## Ga₂O₃ (#229)
r²SCAN, harmonic results
lowest optical phonon frequency ω_opt(Γ) in r2SCAN (< 0 if imaginary): 26 cm-1
highest q = 0 phonon frequency from the analytic part of the r2SCAN dynamical matrix: 633 cm-1
lowest cell-doubling phonon frequency (r2SCAN, negative if imaginary): 65 cm-1
most negative vibrational frequency with the r2SCAN meta-GGA (0 if all frequencies are real): 0 cm-1
max. phonon freq. (r2SCAN): 653 cm-1
mean phonon wavenumber at the r²SCAN level: 367 cm-1
observed: Ga2O3 (C2/m): highest zone-centre phonon 767 cm⁻¹ (at room temperature, by Raman scattering, on a single crystal)

## ScAu₂Zn (#225), at: X
r²SCAN, harmonic results
lowest optical phonon frequency ω_opt(Γ) in r2SCAN (< 0 if imaginary): 70 cm-1
highest q = 0 phonon frequency from the analytic part of the r2SCAN dynamical matrix: 215 cm-1
lowest cell-doubling phonon frequency (r2SCAN, negative if imaginary): 15 cm-1
most negative vibrational frequency with the r2SCAN meta-GGA (0 if all frequencies are real): 0 cm-1
max. phonon freq. (r2SCAN): 223 cm-1
mean phonon wavenumber at the r²SCAN level: 111 cm-1